Simulation summary

compound & symmetry & system & method & remark & result & expt. \\
\hline
orthorhombic indium gold antimonide InAuSb$_{2}$ & Pmm2, no. 25 & - & PBEsol & - & density 9.458 g/cm3; mean NN distance 2.843 Å; lattice parameter along the a axis 5.513 Å; b-axis lattice constant 5.523 Å; c lattice constant 3.202 Å; ⟨d$_{NN}$⟩ (Au site, 6-fold coordination) 2.928 Å & - \\
orthorhombic strontium beryllium antimonide Sr$_{2}$BeSb$_{2}$ & Cmc2$_{1}$, no. 36 & - & PBEsol & - & formation enthalpy -0.70 eV/atom & - \\
Sc5Nb2O12 & C2/m & -1.5% biaxial strain in the (100) plane & PET-MAD-S 1.6 (machine-learned potential) & without LO-TO splitting & highest phonon wavenumber at q = 0 (without LO–TO splitting) 792 cm-1 & - \\
rock-salt SrO & Fm-3m & - & PBEsol & - & incompressibility 94 GPa & bulk modulus 90.6 GPa (isothermal, powder XRD compression) \\
rhombohedral ordered Cd$_{0.4}$Zn$_{0.6}$O & R3m, no. 160 & - & PBEsol & - & formation enthalpy -1.24 eV/atom & - \\
hexagonal tungsten titanium carbide W$_{3}$TiC$_{4}$ & P$\bar{6}$m2, no. 187 & - & LDA (VWN) & - & magnetic moment per atom 0.00 μB per atom & - \\
rhombohedral B$_{5}$Al$_{2}$P$_{4}$As$_{3}$ & R3m, no. 160 & - & PBEsol & - & volume 14.6 Å³ per atom & - \\
W3Si5Ge & C2 & - & SevenNet-0 (machine-learned potential) & - & formation enthalpy -0.31 eV/atom & - \\
cubic intermetallic HfFeCoGa & F$\bar{4}$3m, no. 216 & - & LDA & - & frequency of the lowest Γ-point optical mode (negative values denote imaginary frequencies) 199.2 cm-1 & - \\
rhombohedral palladium nickel fluoride PdNiF$_{6}$ & R$\bar{3}$, no. 148 & - & PBEsol+DMFT & - & largest screened d-shell local moment in the paramagnetic phase 1.907 μB; largest instantaneous d-shell magnetic moment 1.934 μB & - \\
tetragonal hafnium titanium silicide HfTiSi & I4/mmm, no. 139 & - & mBEEF & - & volume 16.8 Å³ per atom & - \\
In2GaAlAs4 & I-4 & - & HSE06 & - & lattice parameter along the a axis 5.899 Å; c lattice constant 11.73 Å; density 5.093 g/cm3; mean NN distance 2.509 Å; mean bond length at the As site for 4-fold coordination 2.552 Å & - \\
rhombohedral lanthanum titanium oxide La$_{4}$Ti$_{3}$O$_{12}$ & R$\bar{3}$, no. 148 & (11$\bar{2}$0) in-plane biaxial strain of +1.2% & HISS & - & calculated smallest valence-to-conduction band gap at the same k-point 5.299 eV & La4Ti3O12 (R-3): optical gap 3.9 eV (at an unstated temperature, from a diffuse-reflectance Tauc plot, on a powder) \\
delafossite GaCuO$_{2}$ & - & (10$\bar{1}$0) in-plane biaxial strain of +1% & GW (G₀W₀@PBEsol) & - & calculated energy band gap 2.00 eV & unstrained GaCuO2 (R-3m): band gap 2.55 eV (powder, optical absorption) \\
rhombohedral intermetallic PdAu$_{2}$Zn$_{2}$ & R$\bar{3}$m, no. 166 & at a pressure of 4.5 GPa & r2SCAN & - & average DOS within approximately ±0.2 eV of the Fermi level 0.206 states/eV per atom & - \\
tetragonal MgCs$_{2}$I$_{2}$Cl$_{2}$ & I4/mmm, no. 139 & ε_[100] = -2.25%, uniaxial & HSE06 & - & calculated smallest valence-to-conduction band gap at the same k-point 4.476 eV; E(ε) − E(0) 1.095 meV per atom; uniaxial stress (+ tensile, − compressive) -0.417 GPa & - \\